Computed values

CoCuCrS₄ (cobalt copper chromium sulfide) in P222 by HSE06 (remark: doubtful) → theoretical energy band gap 0.28 eV
Au2Cu2SnBi in I4mm by r2SCAN → cell volume per atom 19.2 Å^3/atom
Cu2SiS3 in Imm2 by HSE06 → theoretical energy band gap 1.22 eV [experiment: Cu2SiS3 (phase not stated): band gap 2.56 eV]
GaAl2SbAs2 in Imm2 by PBEsol → bulk modulus B_0 64 GPa
ScGaAl₂N₄ (scandium gallium aluminum nitride) in Cmmm by r2SCAN → lattice thermal conductivity (κ_xx + κ_yy + κ_zz)/3 at room temperature 13.53 W/(m K), average κ_L at room temperature (isotopically pure) 13.59 W/(m K)
rock-salt CdO, under biaxial strain of +0.8% in the (001) plane by TM → cell volume per atom 13.3 Å^3/atom [experiment: unstrained CdO (Fm-3m): volume 12.94 Å³/atom (diffraction)]
Y₃Fe₂Zn intermetallic in P4/mmm by r2SCAN (remark: doubtful: it relaxed to a cell whose proportions differ from the given one's by over 8%) → min. optical phonon freq. at Γ (imag. as negative) 56.11 cm⁻¹
Zr2CO in R-3m by LDA → heat of formation -2.13 eV per atom